Cu1 N1 Ni2 Pt1 (space group P4/mmm, No. 123)
functional: DFT (r2SCAN)
cell volume per atom: 11 Å³/atom

P2 Pd2 Sr1 (space group P4/mmm, No. 123)
functional: DFT (r2SCAN)
cell volume per atom: 18 Å³/atom
observed: P2 Pd2 Sr1 (I4/mmm): volume 17.48 Å³/atom (diffraction)